cubic Cs-Au compound Cs4Au3 (I-43d) was studied in r2SCAN, where its volume equals 45 Å³/atom.
tetragonal Mn-Co-Ga compound MnCoGa (P4/nmm) was studied in r2SCAN, where its volume equals 12 Å³/atom.
orthorhombic K2AgP (potassium silver phosphide) (Cmcm) was studied in r2SCAN, where its volume equals 28 Å³/atom. When it is measured, the volume is 28.14 Å³/atom (diffraction).
orthorhombic Dy3GaO6 (dysprosium gallium oxide) (Cmc2_1) was studied in r2SCAN, where its volume equals 13 Å³/atom. Experimentally, it has a volume of 13.43 Å³/atom (diffraction).
Within r2SCAN, triclinic Hg15Cd16CoO16Se16 (P1) is found to have a volume of 21 Å³/atom.
Within r2SCAN, monoclinic Hf5O2N5 (C2/m) is found to have a volume of 12 Å³/atom.
Within PBEsol, orthorhombic BaMg4Ge2 (barium magnesium germanide) (Cmmm) is found to have a volume of 24 Å³/atom.
Within HSE06+D3, Li2CdSnS4 (Pmn21) is found to have a volume of 22 Å³/atom. Measurements on it find a volume of 22.48 Å³/atom (296 K, diffraction).